DFT results

Q: What does AM05 give for hexagonal close-packed Re ((0001)-plane biaxial strain: -2.4%)?
A: The volume per atom is 14.0 Å^3/atom.
As measured, unstrained Re (P63/mmc) has a volume of 14.71 Å³/atom (diffraction).